Relaxed structures from a DFT study of As on O's site in Y3Al5O12 (Ia-3d)

They can include metastable forms and reference structures, such as a clean host or a free molecule. Learned potentials proposed many of the starting structures, and made any amorphous part.

A periodic cell (Al20AsO47Y12, charge +7), relaxed in r2SCAN with forces of up to 0.26 eV/Å left:
80
Lattice="6.0052 6.0052 -6.0052 6.0052 6.0052 6.0052 6.0052 -6.0052 -6.0052" pbc="T T T"
Al 11.846 0.06 -11.812
O 11.666 0.568 -10.117
Al 10.469 -0.037 -8.97
Al 9.062 2.903 -8.989
Al 14.797 3.002 -8.981
O 13.106 2.42 -8.599
O 9.433 1.218 -8.308
Al 11.92 3.171 -7.532
O 8.381 3.615 -7.302
O 7.829 -0.24 -6.575
O 6.427 -4.273 -6.385
O 12.657 4.316 -6.401
Al 12.084 0.401 -6.33
O 11.321 1.97 -6.34
Al 8.58 -1.699 -6.196
Y 8.862 1.668 -6.042
Y 14.958 4.501 -5.986
Al 9.079 4.522 -5.942
O 7.715 5.669 -5.936
O 6.57 1.843 -5.657
O 8.323 -2.627 -4.782
O 14.283 2.604 -4.766
O 9.59 3.421 -4.76
O 11.73 0.018 -4.626
Y 5.917 -2.987 -4.503
Al 5.955 3.079 -4.542
Y 11.971 3.246 -4.483
O 6.356 -0.622 -4.289
O 11.634 5.506 -4.239
O 8.634 1.215 -3.763
O 15.33 4.811 -3.653
O 9.327 7.267 -3.609
O 4.738 2.444 -3.412
O 7.176 3.719 -3.431
O 13.312 8.294 -3.185
Al 7.503 -0.017 -3.123
Y 4.532 0.117 -3.104
Al 8.938 3.071 -3.056
Al 14.955 2.951 -3.009
Al 10.486 6.046 -3.006
Y 7.504 6.042 -2.943
Y 13.526 5.965 -2.895
O 4.697 -2.284 -2.684
Y 10.346 0.324 -2.702
O 10.79 2.466 -2.694
O 8.701 -1.193 -2.474
O 13.234 3.635 -2.545
O 9.353 4.828 -2.437
O 2.631 1.139 -2.251
Al 1.898 -0.422 -1.86
O 6.39 0.611 -1.909
O 11.594 6.601 -1.762
O 5.567 5.407 -1.669
Y 5.96 3.007 -1.57
Al 11.972 2.989 -1.501
Y 11.829 8.871 -1.508
O 8.441 2.619 -1.326
O 3.579 3.405 -1.236
O 9.543 8.669 -1.246
O 4.205 -0.426 -0.691
O 7.801 6.382 -0.616
O 10.129 0.385 -0.485
O 11.442 4.247 -0.396
Al 5.948 -0.009 -0.184
Y 9.154 4.509 -0.169
Y 3.094 1.542 0.038
Al 8.959 1.602 0.009
Al 11.968 6.044 0.016
Al 8.986 7.537 0.032
O 5.278 1.692 0.136
O 11.369 10.274 0.286
O 6.942 3.792 0.51
O 10.19 6.39 0.61
O 7.573 0.74 0.68
O 9.587 2.714 1.221
Al 6.426 2.172 1.313
As 6.5 4.615 2.015
O 5.184 3.475 2.252
O 8.231 4.841 2.411
O 6.217 5.178 3.774

A periodic cell (Al20AsO47Y12, charge +6, atomic moments summing to 0.9 μB), relaxed in r2SCAN with forces of up to 0.19 eV/Å left:
80
Lattice="6.0052 6.0052 -6.0052 6.0052 6.0052 6.0052 6.0052 -6.0052 -6.0052" pbc="T T T"
O 11.689 0.562 -10.185
Al 10.478 -0.014 -9.039
Al 9.059 2.963 -8.986
Al 14.844 2.996 -8.988
O 13.144 2.404 -8.601
O 9.452 1.228 -8.33
Al 11.973 3.18 -7.536
O 8.367 3.549 -7.24
O 7.853 -0.252 -6.562
O 6.459 -4.246 -6.389
Al 12.009 0.408 -6.387
O 12.685 4.332 -6.396
O 11.339 2.011 -6.349
Al 8.677 -1.664 -6.146
Y 8.894 1.649 -6.02
Y 14.986 4.49 -5.982
Al 9.086 4.515 -5.947
O 7.755 5.668 -5.9
Al 17.886 6.038 -5.912
O 6.583 1.829 -5.652
O 8.356 -2.624 -4.773
O 11.274 -0.116 -4.842
O 14.28 2.6 -4.771
O 9.602 3.429 -4.744
Y 5.936 -3.003 -4.514
Al 5.957 3.056 -4.539
Y 11.971 3.277 -4.477
O 6.355 -0.622 -4.291
O 11.637 5.512 -4.231
O 8.607 1.24 -3.737
O 15.33 4.818 -3.674
O 9.338 7.252 -3.609
O 4.733 2.432 -3.414
O 7.178 3.703 -3.425
O 13.313 8.279 -3.177
Al 7.492 -0.012 -3.119
Y 4.504 0.08 -3.12
Al 14.954 2.96 -3.013
Al 8.941 3.077 -3.041
Y 7.507 6.03 -2.979
Al 10.493 6.042 -2.987
Y 13.543 5.974 -2.881
O 4.753 -2.313 -2.674
Y 10.329 0.335 -2.689
O 10.803 2.471 -2.692
O 13.233 3.646 -2.572
O 8.692 -1.191 -2.473
O 9.349 4.834 -2.409
O 2.626 1.173 -2.251
O 6.386 0.616 -1.903
O 11.613 6.608 -1.759
O 5.575 5.415 -1.749
Y 5.957 2.986 -1.581
Al 11.991 3.009 -1.502
Y 11.877 8.91 -1.497
O 8.451 2.622 -1.313
O 3.593 3.419 -1.241
O 9.556 8.66 -1.245
O 4.22 -0.44 -0.696
O 7.746 6.372 -0.558
O 10.112 0.386 -0.472
O 11.432 4.254 -0.395
Al 5.95 -0.001 -0.185
Y 9.139 4.512 -0.114
Y 3.069 1.538 0.025
Al 8.958 1.601 0.022
Al 11.968 6.045 0.015
Al 8.973 7.532 0.023
O 5.267 1.689 0.154
O 11.358 10.253 0.318
O 6.897 3.753 0.468
O 10.189 6.398 0.591
O 7.568 0.742 0.681
O 9.605 2.7 1.222
Al 6.422 2.161 1.336
As 6.36 4.658 1.904
O 5.116 3.443 2.294
O 8.51 4.792 2.533
O 6.155 5.323 4.038
Al 7.888 5.595 4.07

A periodic cell (Al20AsO47Y12, charge +2, atomic moments summing to 0.7 μB), relaxed in r2SCAN with forces of up to 0.16 eV/Å left:
80
Lattice="6.0052 6.0052 -6.0052 6.0052 6.0052 6.0052 6.0052 -6.0052 -6.0052" pbc="T T T"
O 11.612 0.62 -10.24
Al 10.458 0.02 -9.058
Al 8.995 -2.93 -8.985
O 13.188 2.439 -8.692
O 9.373 1.259 -8.38
Al 12 3.024 -7.531
O 8.409 3.627 -7.225
O 7.8 -0.338 -6.626
O 12.604 4.256 -6.415
O 6.557 -4.242 -6.348
O 11.487 1.782 -6.332
Al 9.011 -1.467 -6.017
Y 8.979 1.507 -6.003
Y 14.967 4.526 -6.033
Al 17.856 6.028 -5.975
Al 9.161 4.511 -5.855
O 6.617 1.808 -5.665
O 7.808 5.643 -5.687
O 10.265 -0.327 -5.443
O 13.76 6.411 -5.389
O 8.394 -2.581 -4.8
O 14.336 2.696 -4.793
O 9.657 3.309 -4.762
Y 5.99 -2.968 -4.534
Al 5.97 2.995 -4.518
Y 11.992 3.178 -4.495
O 6.37 -0.599 -4.248
O 11.624 5.416 -4.226
O 8.644 1.192 -3.649
O 15.318 4.828 -3.615
O 9.341 7.205 -3.634
O 4.729 2.392 -3.387
O 7.222 3.6 -3.429
O 13.204 8.432 -3.319
Y 4.507 0.062 -3.089
Y 7.487 5.997 -3.081
Al 8.962 -2.985 -3.013
Al 7.51 -0.008 -3.03
Y 10.537 -0.021 -3.022
Al 9.005 2.944 -3.013
Al 10.489 6.015 -3.007
Y 13.48 6.047 -3.001
Al 15.001 8.986 -3.023
O 10.83 2.326 -2.683
O 4.74 -2.375 -2.648
O 13.227 3.597 -2.618
O 9.387 4.748 -2.475
O 8.655 -1.197 -2.403
O 2.68 1.058 -2.095
O 5.586 5.35 -1.901
Al 1.877 -0.565 -1.755
O 6.358 0.629 -1.839
O 11.617 6.609 -1.802
Al 12.014 2.944 -1.514
Y 6.01 2.977 -1.54
Y 11.828 8.945 -1.487
O 8.392 2.63 -1.261
O 3.617 3.404 -1.221
O 9.546 8.626 -1.212
O 7.788 6.376 -0.907
O 4.271 -0.37 -0.555
O 10.146 0.406 -0.592
O 11.4 4.208 -0.425
Al 5.959 5.951 -0.251
Y 9.046 4.535 -0.169
Al 6.024 0.038 -0.034
Al 8.953 1.539 0.005
Al 12.016 5.995 -0.03
Al 8.922 7.466 0.009
Y 3.083 1.591 0.071
O 6.623 4.23 0.31
O 5.428 1.816 0.354
O 11.313 10.221 0.419
O 10.245 6.372 0.536
O 9.532 2.722 1.198
Al 6.024 3.033 1.495
As 7.438 6.371 1.842
O 4.755 3.59 2.59
O 8.447 4.843 2.604
O 6.17 5.282 4.32

A periodic cell (Al40AsO95Y24, charge +7), relaxed in r2SCAN:
160
Lattice="0 0 -12.0104 0 12.0104 0 12.0104 0 0" pbc="T T T"
Al 8.969 1.538 -11.955
Y 3.13 1.578 -11.954
Al 3.001 4.499 -11.978
Y 8.994 4.517 -12.008
Al 11.994 5.983 -11.977
Y 3.036 7.465 -11.963
Y 8.965 10.498 -11.987
Al 3.174 10.495 -11.919
O 1.772 11.643 -11.903
Al 11.904 0.049 -11.791
O 5.432 1.784 -11.656
O 0.644 7.816 -11.667
O 11.443 10.249 -11.712
O 6.624 4.217 -11.65
O 7.792 0.364 -11.408
O 4.216 5.634 -11.395
O 10.217 6.404 -11.42
O 9.632 2.634 -10.772
O 2.375 3.362 -10.774
O 8.408 8.651 -10.809
O 3.626 9.34 -10.764
Y 0.003 3.039 -10.491
Al 6.022 3.011 -10.512
Al 0.038 9.046 -10.541
Y 6.057 8.973 -10.504
O 0.367 5.387 -10.24
O 6.379 6.616 -10.233
O 5.656 11.383 -10.239
O 11.721 0.546 -10.094
O 3.347 1.161 -9.635
O 8.63 4.789 -9.618
O 2.627 7.218 -9.635
O 9.393 10.807 -9.624
O 7.233 2.39 -9.384
O 4.772 3.569 -9.384
O 10.829 8.432 -9.42
O 1.227 9.712 -9.411
Y 7.509 0.061 -9.063
Y 10.487 6.007 -9.066
Al 2.993 3.012 -8.985
Al 9.008 3.027 -9.019
Al 1.509 5.99 -9.04
Y 4.508 5.99 -9.019
Al 7.499 6.005 -9.008
Al 3.017 8.975 -9.02
Al 9.033 8.988 -9.046
Al 4.55 12.006 -9.024
Al 10.489 12.002 -8.952
Y 1.569 0.011 -8.939
O 4.802 8.382 -8.655
O 1.217 2.374 -8.571
O 10.802 3.643 -8.648
O 7.289 9.641 -8.526
O 9.407 1.239 -8.363
O 2.625 4.778 -8.391
O 8.649 7.224 -8.42
O 3.413 10.792 -8.414
O 5.648 0.603 -7.788
O 6.355 5.407 -7.788
O 0.364 6.602 -7.849
O 11.59 11.414 -7.656
Y 11.979 8.952 -7.568
Y 5.988 3.022 -7.522
Al 0.017 3.126 -7.521
Al 6.002 8.957 -7.528
O 2.422 8.644 -7.285
O 9.646 9.363 -7.261
O 3.598 2.624 -7.175
O 8.356 3.37 -7.219
O 10.191 5.546 -6.664
O 1.847 0.333 -6.591
O 4.156 6.357 -6.58
O 7.851 11.742 -6.602
O 0.66 4.296 -6.36
O 6.603 7.779 -6.372
O 5.472 10.22 -6.398
Al 0.126 0.369 -6.311
O 11.387 1.934 -6.334
Al 8.525 10.225 -6.308
Y 3.191 10.479 -6.158
Al 11.925 5.967 -6.147
Al 6.005 0.038 -6.009
Y 8.914 1.612 -6.048
Y 3.024 4.485 -6.006
Al 8.95 4.505 -6.012
Al 5.986 5.992 -6
Y 9.011 7.419 -6.026
Al 3.011 7.549 -6.041
Al 3.04 1.506 -5.935
O 11.263 7.675 -5.816
O 6.588 1.799 -5.632
O 5.365 4.219 -5.637
O 0.939 9.779 -5.486
O 4.223 0.334 -5.363
O 7.771 5.635 -5.379
O 1.59 6.743 -5.329
O 9.597 3.409 -4.788
O 3.591 8.683 -4.789
O 8.366 9.37 -4.824
O 2.286 2.549 -4.737
Al 0.457 8.136 -4.686
O 11.753 0.005 -4.611
Al 5.966 3.013 -4.506
Y 11.949 3.248 -4.473
Y 5.952 8.955 -4.512
O 6.388 11.378 -4.266
O 11.657 5.494 -4.205
O 5.6 6.606 -4.222
As 0.523 10.597 -3.969
O 8.666 1.193 -3.719
O 11.222 9.46 -3.72
O 3.32 4.773 -3.643
O 9.38 7.281 -3.597
O 2.248 10.841 -3.617
O 4.739 2.382 -3.382
O 7.194 3.593 -3.382
O 1.327 8.275 -3.167
Al 7.527 11.978 -3.086
Y 4.592 0.082 -3.041
Al 2.961 2.939 -2.974
Al 8.955 3.075 -3.03
Al 4.506 5.943 -3.01
Y 7.471 6.002 -3
Al 10.469 6.025 -2.987
Al 3.098 8.851 -2.965
Al 8.834 8.974 -3.014
Y 1.538 5.889 -2.811
Y 10.38 0.317 -2.683
O 10.8 2.455 -2.658
O 4.738 9.659 -2.662
O 1.202 3.575 -2.595
O 7.143 8.419 -2.649
O 8.741 10.799 -2.484
O 9.349 4.804 -2.416
O 3.428 7.168 -2.315
O 2.666 1.073 -2.216
O 0.251 11.169 -2.208
O 6.421 0.591 -1.848
O 5.636 5.367 -1.791
O 11.604 6.578 -1.756
Al 1.946 11.515 -1.82
Y 6.014 3.027 -1.499
Al 11.996 3.002 -1.457
Y 11.857 8.82 -1.475
Al 5.951 9.031 -1.5
O 8.446 2.598 -1.25
O 9.585 8.659 -1.28
O 2.453 9.683 -1.331
O 3.586 3.379 -1.212
O 1.779 5.627 -0.569
O 7.777 6.39 -0.634
O 4.285 11.636 -0.601
O 10.22 0.375 -0.496
O 0.482 1.72 -0.364
O 11.394 4.219 -0.355
O 5.373 7.815 -0.361
O 6.641 10.222 -0.395
Al 6.01 6.004 -0.003
Al 8.984 7.507 -0.025
Al 6.047 12.007 -0.022

A periodic cell (Al20AsO47Y12, charge +7), relaxed in HSE06 with forces of up to 0.27 eV/Å left:
80
Lattice="6.0052 6.0052 -6.0052 6.0052 6.0052 6.0052 6.0052 -6.0052 -6.0052" pbc="T T T"
Al 11.845 0.061 -11.811
O 11.667 0.562 -10.116
Al 10.47 -0.041 -8.968
Al 9.063 2.895 -8.987
Al 14.78 2.997 -8.976
O 13.096 2.422 -8.595
O 9.437 1.213 -8.298
Al 11.913 3.177 -7.529
O 8.384 3.618 -7.299
O 7.831 -0.243 -6.57
O 6.418 -4.269 -6.382
O 12.66 4.318 -6.401
Al 12.085 0.407 -6.33
O 11.323 1.975 -6.334
Al 8.566 -1.708 -6.195
Y 8.853 1.668 -6.038
Y 14.964 4.499 -5.984
Al 9.083 4.527 -5.94
O 7.721 5.675 -5.942
O 6.571 1.85 -5.664
O 8.315 -2.639 -4.785
O 14.29 2.612 -4.772
O 9.584 3.418 -4.764
O 11.727 0.007 -4.631
Y 5.914 -2.988 -4.504
Al 5.956 3.083 -4.543
Y 11.968 3.257 -4.484
O 6.351 -0.62 -4.29
O 11.64 5.502 -4.232
O 8.637 1.211 -3.767
O 15.327 4.816 -3.656
O 9.313 7.261 -3.605
O 4.743 2.445 -3.409
O 7.172 3.72 -3.423
O 13.316 8.271 -3.178
Al 7.503 -0.018 -3.127
Y 4.535 0.121 -3.106
Al 8.938 3.073 -3.055
Al 14.955 2.955 -3.01
Al 10.484 6.047 -3.007
Y 7.502 6.042 -2.937
Y 13.525 5.961 -2.89
O 4.696 -2.28 -2.687
Y 10.346 0.33 -2.708
O 10.794 2.462 -2.703
O 13.229 3.632 -2.554
O 8.703 -1.192 -2.482
O 9.348 4.831 -2.435
O 2.646 1.133 -2.244
Al 1.893 -0.42 -1.864
O 6.385 0.613 -1.918
O 11.591 6.606 -1.761
O 5.573 5.408 -1.669
Y 5.961 3.006 -1.569
Al 11.97 2.989 -1.503
Y 11.824 8.873 -1.514
O 8.446 2.621 -1.324
O 3.568 3.401 -1.232
O 9.542 8.673 -1.244
O 4.21 -0.423 -0.684
O 7.802 6.382 -0.623
O 10.127 0.38 -0.497
O 11.438 4.244 -0.394
Al 5.953 -0.004 -0.183
Y 9.156 4.509 -0.174
Y 3.104 1.538 0.042
Al 8.965 1.602 0.008
Al 11.96 6.045 0.016
Al 8.987 7.536 0.032
O 5.289 1.697 0.143
O 11.368 10.272 0.279
O 6.948 3.8 0.52
O 10.183 6.385 0.616
O 7.579 0.738 0.676
O 9.589 2.714 1.22
Al 6.443 2.175 1.313
As 6.504 4.622 2.012
O 5.216 3.47 2.253
O 8.21 4.833 2.412
O 6.217 5.189 3.763

A periodic cell (Al20AsO47Y12, charge +6, net moment 1 μB), relaxed in HSE06 with forces of up to 0.22 eV/Å left:
80
Lattice="6.0052 6.0052 -6.0052 6.0052 6.0052 6.0052 6.0052 -6.0052 -6.0052" pbc="T T T"
O 11.691 0.558 -10.187
Al 10.48 -0.013 -9.041
Al 9.059 2.961 -8.981
Al 14.821 2.99 -8.98
O 13.129 2.398 -8.601
O 9.455 1.222 -8.322
Al 11.965 3.182 -7.533
O 8.367 3.535 -7.231
O 7.858 -0.25 -6.558
O 6.458 -4.239 -6.381
Al 12.009 0.411 -6.39
O 12.685 4.333 -6.396
O 11.344 2.015 -6.336
Al 8.671 -1.667 -6.141
Y 8.883 1.658 -6.017
Al 9.086 4.516 -5.951
Y 14.986 4.494 -5.978
O 7.759 5.675 -5.907
Al 17.887 6.039 -5.917
O 6.581 1.833 -5.655
O 11.272 -0.135 -4.851
O 8.35 -2.636 -4.776
O 14.285 2.608 -4.772
O 9.6 3.431 -4.746
Y 5.928 -3.005 -4.513
Al 5.956 3.06 -4.54
Y 11.968 3.292 -4.479
O 6.349 -0.62 -4.288
O 11.644 5.515 -4.222
O 8.61 1.236 -3.741
O 15.324 4.824 -3.671
O 9.325 7.249 -3.607
O 4.737 2.436 -3.408
O 7.174 3.702 -3.421
O 13.319 8.261 -3.172
Al 7.49 -0.01 -3.12
Y 4.501 0.08 -3.115
Al 14.955 2.963 -3.011
Al 8.942 3.077 -3.043
Y 7.503 6.024 -2.979
Al 10.491 6.048 -2.988
Y 13.542 5.975 -2.872
O 4.754 -2.31 -2.678
Y 10.325 0.328 -2.697
O 10.811 2.463 -2.702
O 13.229 3.647 -2.573
O 8.688 -1.192 -2.479
O 9.347 4.838 -2.411
O 2.635 1.171 -2.248
O 6.377 0.622 -1.912
O 5.586 5.417 -1.755
O 11.611 6.611 -1.756
Y 5.958 2.981 -1.582
Al 11.988 3.005 -1.502
Y 11.88 8.909 -1.502
O 8.456 2.627 -1.314
O 3.59 3.415 -1.231
O 9.551 8.665 -1.242
O 4.221 -0.437 -0.691
O 7.749 6.367 -0.558
O 10.108 0.381 -0.482
O 11.429 4.25 -0.393
Al 5.952 0.002 -0.188
Y 9.143 4.508 -0.13
Y 3.081 1.531 0.026
Al 8.964 1.603 0.017
Al 11.962 6.046 0.017
Al 8.97 7.531 0.026
O 5.274 1.696 0.157
O 11.356 10.25 0.309
O 6.912 3.753 0.47
O 10.179 6.391 0.597
O 7.571 0.745 0.674
O 9.604 2.707 1.217
Al 6.438 2.155 1.334
As 6.371 4.661 1.891
O 5.159 3.448 2.303
O 8.495 4.79 2.547
O 6.153 5.334 4.028
Al 7.88 5.604 4.07

A periodic cell (Al20AsO47Y12, charge +7), relaxed in DD-RSH-CAM with forces of up to 0.21 eV/Å left:
80
Lattice="6.0052 6.0052 -6.0052 6.0052 6.0052 6.0052 6.0052 -6.0052 -6.0052" pbc="T T T"
Al 11.839 0.061 -11.812
O 11.671 0.539 -10.118
Al 10.474 -0.039 -8.962
Al 9.067 2.872 -8.981
Al 14.747 2.995 -8.969
O 13.08 2.437 -8.596
O 9.451 1.208 -8.29
Al 11.911 3.188 -7.525
O 8.394 3.622 -7.317
O 7.828 -0.257 -6.56
O 12.656 4.327 -6.398
Al 12.089 0.427 -6.331
O 11.344 1.992 -6.327
Al 8.539 -1.732 -6.197
Y 8.831 1.665 -6.026
Al 9.076 4.53 -5.969
Y 14.966 4.489 -5.97
O 7.72 5.681 -5.995
O 6.56 1.855 -5.667
O 8.302 -2.663 -4.793
O 14.316 2.618 -4.764
O 9.551 3.429 -4.777
O 11.723 -0.022 -4.656
Y 5.907 -2.991 -4.51
Al 5.955 3.083 -4.541
Y 11.958 3.285 -4.479
O 6.346 -0.606 -4.293
O 11.65 5.516 -4.205
O 8.63 1.216 -3.753
O 15.327 4.822 -3.63
O 9.31 7.264 -3.586
O 4.748 2.456 -3.4
O 7.167 3.708 -3.416
O 13.339 8.229 -3.174
Al 7.498 -0.015 -3.134
Y 4.539 0.124 -3.108
Al 8.935 3.084 -3.06
Al 14.959 2.959 -3.006
Al 10.484 6.055 -2.998
Y 7.502 6.041 -2.926
Y 13.526 5.955 -2.869
O 4.694 -2.293 -2.686
Y 10.339 0.343 -2.7
O 10.79 2.476 -2.712
O 13.229 3.61 -2.55
O 8.699 -1.193 -2.511
O 9.346 4.839 -2.444
O 2.669 1.108 -2.236
O 6.385 0.602 -1.921
O 11.585 6.604 -1.751
O 5.585 5.434 -1.669
Y 5.965 3.006 -1.568
Al 11.961 2.988 -1.509
Y 11.821 8.869 -1.519
O 8.476 2.626 -1.325
O 3.548 3.386 -1.226
O 9.528 8.68 -1.242
O 4.234 -0.423 -0.643
O 7.801 6.396 -0.611
O 10.114 0.371 -0.488
O 12.375 1.732 -0.384
O 11.445 4.24 -0.395
Al 5.966 0.004 -0.183
Y 9.161 4.511 -0.182
Y 3.13 1.53 0.045
Al 8.969 1.605 0.006
Al 11.952 6.044 0.018
Al 8.989 7.542 0.035
O 5.314 1.699 0.149
O 11.381 10.272 0.282
O 6.968 3.793 0.523
O 10.179 6.386 0.606
O 7.581 0.751 0.657
O 9.581 2.713 1.22
Al 6.474 2.179 1.313
As 6.508 4.628 1.991
O 5.288 3.455 2.251
O 8.181 4.832 2.413
O 6.205 5.198 3.728
Al 7.869 5.591 4.121

A periodic cell (Al20AsO47Y12, charge +6, net moment 1 μB), relaxed in DD-RSH-CAM with forces of up to 0.15 eV/Å left:
80
Lattice="6.0052 6.0052 -6.0052 6.0052 6.0052 6.0052 6.0052 -6.0052 -6.0052" pbc="T T T"
O 11.695 0.518 -10.24
Al 10.496 -0.04 -9.077
Al 9.045 2.898 -8.92
Al 14.743 2.977 -8.946
O 13.074 2.404 -8.606
O 9.493 1.172 -8.338
Al 11.94 3.213 -7.536
O 8.415 3.346 -7.176
O 7.837 -0.275 -6.539
O 6.439 -4.252 -6.401
Al 12.007 0.448 -6.444
O 11.355 2.042 -6.35
O 12.679 4.349 -6.402
Al 8.618 -1.705 -6.145
Y 8.907 1.6 -5.972
Al 9.099 4.475 -6.036
Y 14.989 4.481 -5.968
O 7.806 5.675 -6.009
Al 17.855 6.012 -5.984
O 6.554 1.81 -5.632
O 11.246 -0.154 -4.951
O 8.331 -2.666 -4.773
O 14.304 2.608 -4.773
O 9.584 3.444 -4.76
Y 5.891 -3.033 -4.528
Al 5.955 3.041 -4.527
Y 11.952 3.313 -4.485
O 6.321 -0.618 -4.276
O 11.661 5.525 -4.195
O 8.591 1.233 -3.715
O 15.322 4.806 -3.663
O 9.325 7.267 -3.583
O 4.745 2.445 -3.386
O 7.177 3.686 -3.421
O 13.35 8.18 -3.154
Al 7.464 -0.007 -3.119
Y 4.487 0.062 -3.091
Al 8.947 3.065 -3.066
Al 14.966 2.976 -3.01
Y 7.5 5.999 -3.015
Al 10.5 6.066 -2.987
Y 13.548 5.956 -2.844
O 4.713 -2.303 -2.677
Y 10.308 0.288 -2.72
O 10.816 2.44 -2.72
O 13.23 3.627 -2.568
O 8.656 -1.207 -2.511
O 9.358 4.84 -2.452
O 2.667 1.23 -2.254
O 6.361 0.622 -1.908
O 5.62 5.434 -1.799
O 11.592 6.61 -1.736
Y 5.96 2.995 -1.578
Al 11.982 2.987 -1.519
Y 11.93 8.915 -1.494
O 8.484 2.637 -1.329
O 3.587 3.417 -1.208
O 9.524 8.668 -1.244
O 4.262 -0.428 -0.659
O 7.747 6.377 -0.577
O 10.067 0.376 -0.488
O 11.445 4.235 -0.404
Al 5.981 0.029 -0.171
Y 9.183 4.507 -0.218
Al 8.961 1.615 0.01
Al 11.951 6.052 0.032
Al 8.965 7.528 0.025
Y 3.15 1.529 0.071
O 5.318 1.732 0.198
O 11.362 10.225 0.326
O 7.006 3.79 0.49
O 10.151 6.37 0.61
O 7.568 0.778 0.654
O 9.57 2.734 1.22
Al 6.499 2.209 1.35
As 6.471 4.773 1.808
O 5.371 3.563 2.333
O 8.316 4.766 2.711
Al 7.755 5.821 4.096
O 6.096 5.416 4.16
